First-principles data

- FrBi2S4 (P-1): r²SCAN+rVV10 mean net atomic charge of Fr from Bader analysis 0.83 e, mean net atomic charge of Bi from Bader analysis 1.26 e, mean net atomic charge of S from Bader analysis -0.84 e
- La₂Al₃Ge (Pmm2, No. 25): r2SCAN meta-GGA B0 70 GPa
- CrPd₄Pt₃ (Immm, No. 71): r2SCAN meta-GGA ρλ along the worst axis 11.8 ×10⁻¹⁶ Ω m²
- Ruddlesden–Popper Sr₄Ru₃O₁₀ (Cmce, No. 64): r2SCAN meta-GGA Curie transition temperature 432 K, molecular-field ordering temperature 743 K, Curie-Weiss temperature θCW 734 K, spin wave (SW) bandwidth WSW 459 meV; vs observed: Curie temperature 105 K (by magnetisation measurements); Sr4Ru3O10 (Pbam): Curie-Weiss temperature 105 K (in the basal plane, Pauli susceptibility subtracted, field 0.1 T, magnetic susceptibility)
- YbPuSi₂O₇ (C2, No. 5): r2SCAN meta-GGA magnetization M 0.00 μB per atom
- Mg₂Pd₃Zn (Cmmm, No. 65): r2SCAN meta-GGA C_abs/V of a small sphere in water (400–700 nm) 28 μm²/μm³, C_abs/V of a small sphere in water (700–1350 nm) 4.2 μm²/μm³
- BaSrRh2Ge2 (P4mm): r²SCAN+rVV10 shear modulus μ 24.3 GPa, Young modulus 58.7 GPa, Poisson's ratio 0.21, mass density 6.00 g/cc, bulk modulus 23.7 GPa, A^U 3.5
- ScCuGe (P6̄2m, No. 189): r2SCAN meta-GGA shear modulus μ 75.3 GPa, Young modulus 185 GPa, Poisson's ratio 0.23, mass density 6.23 g/cc, bulk modulus 114 GPa, A^U 0.14
- Li8PoO6 (R-3): r2SCAN meta-GGA mean Bader atomic volume of lithium 3.0 Å³, mean Bader atomic volume of polonium 15.6 Å³, mean Bader atomic volume of oxygen 17.4 Å³
- Cu2ZnSiSe4 (I-4): r2SCAN meta-GGA elastic stiffness C11 98.5 GPa, elastic stiffness C12 55.9 GPa, elastic stiffness C13 58.8 GPa, elastic stiffness C33 97.7 GPa, elastic stiffness C44 43.2 GPa, elastic stiffness C66 42.9 GPa
- Nb₃GeC₂ (P6₃/mmc, No. 194): r2SCAN meta-GGA ρλ along the worst axis 15.5 ×10⁻¹⁶ Ω m²
- tetragonal cerium dicarbide: r2SCAN meta-GGA shear modulus μ 40.9 GPa, Young modulus 105 GPa, Poisson's ratio 0.29, mass density 5.87 g/cc, bulk modulus 79.9 GPa, A^U 7.6; vs observed: density 5.586 g/cm³ (CaC2 type)